## CuNb2O6 in P-1, #2
HSE06 results
remark: not the ground state
maximum atom-resolved spin moment: 0.774 Bohr magnetons

## Sr2CrO2Cl2 in I4/mmm, on the lattice of Sr2CoO2Cl2
optB86b-vdW results
maximum atom-resolved spin moment: 3.451 Bohr magnetons

## KSc2FeO6 in R-3, on the lattice of KLa2FeO6
TPSSh results
maximum atom-resolved spin moment: 2.542 Bohr magnetons

## CsErS2 in R-3m, #166, under biaxial strain of +2.4% in the (0001) plane
LDA+U results
maximum atom-resolved spin moment: 2.908 Bohr magnetons

## Mn2CoAl in F-43m, #216
WC results
maximum atom-resolved spin moment: 3.335 Bohr magnetons

## CoCr2SnO6 in R3, #146
r2SCAN results
maximum atom-resolved spin moment: 2.599 Bohr magnetons

## alpha-oxygen (O), at 1.5 GPa
PBEsol+D3(BJ) results
maximum atom-resolved spin moment: 0.809 Bohr magnetons

## GdCuO2 in P6_3/mmc, #194, under biaxial strain of -2% in the (0001) plane
LDA+U results
maximum atom-resolved spin moment: 6.852 Bohr magnetons

## CrAlS3 in Cmc2_1, #36
optPBE-vdW results
maximum atom-resolved spin moment: 2.896 Bohr magnetons

## Cd2MnS3 in P6_3mc, #186
HSE06 results
remark: not the ground state
maximum atom-resolved spin moment: 4.530 Bohr magnetons

## MnZnSe2 in P-4m2, #115
r2SCAN+rVV10 results
maximum atom-resolved spin moment: 4.245 Bohr magnetons

## CsTbS2 in P6_3/mmc, #194
HSE06 results
maximum atom-resolved spin moment: 5.900 Bohr magnetons

## TbAgTe2 in P-42_1m, #113
HSE06 results
maximum atom-resolved spin moment: 6.030 Bohr magnetons

## PdNiCl6 in R-3, #148
PBEsol+SOC results
remark: not the ground state
maximum atom-resolved spin moment: 1.236 Bohr magnetons
maximum absolute m_orb over all atomic sites: 0.118 Bohr magnetons

## CrSbF6 in R-3, #148, sheared by +4.5% between the [1-100] and [0001] axes
PBEsol results
maximum atom-resolved spin moment: 2.505 Bohr magnetons
strain energy per atom: 3.364 meV atom⁻¹
shear stress: 1.632 GPa

## V2Mo2SSe7 in P3m1, #156
HSE06 results
maximum atom-resolved spin moment: 1.239 Bohr magnetons

## Cs3CuF6 in P-1, #2
HSE06 results
maximum atom-resolved spin moment: 1.298 Bohr magnetons

## FeGa2Te4 in P-42m
r2SCAN results
remark: not the ground state
maximum atom-resolved spin moment: 3.406 Bohr magnetons

## KRhF6 in R-3, #148, at 5 GPa
MS0 results
maximum atom-resolved spin moment: 1.224 Bohr magnetons

## Cu2SnGeO6 in Pmm2, #25
rSCAN results
remark: not the ground state
maximum atom-resolved spin moment: 0.675 Bohr magnetons

## LiCrO2 in Cmcm, #63
PBEsol+U results
maximum atom-resolved spin moment: 2.941 Bohr magnetons
measured: LiCrO2 (R-3m): ordered moment 2.68 μB (for Cr, neutron diffraction)

## GeCrTe3 in R-3, #148
N12-SX results
maximum atom-resolved spin moment: 2.962 Bohr magnetons
measured: ordered moment 3 μB (layered van der Waals crystal, ferromagnetic, single crystal, for Cr, 10 K, magnetization)

## RbCrS2 in R3m, #160, under biaxial strain of -2% in the (10-10) plane
revTPSS results
maximum atom-resolved spin moment: 2.986 Bohr magnetons

## FeTaO4 in F222, #22
r2SCAN-L results
maximum atom-resolved spin moment: 3.813 Bohr magnetons
measured: FeTaO4 (P42/mnm): ordered moment 2.96 μB (for Fe, 77 K)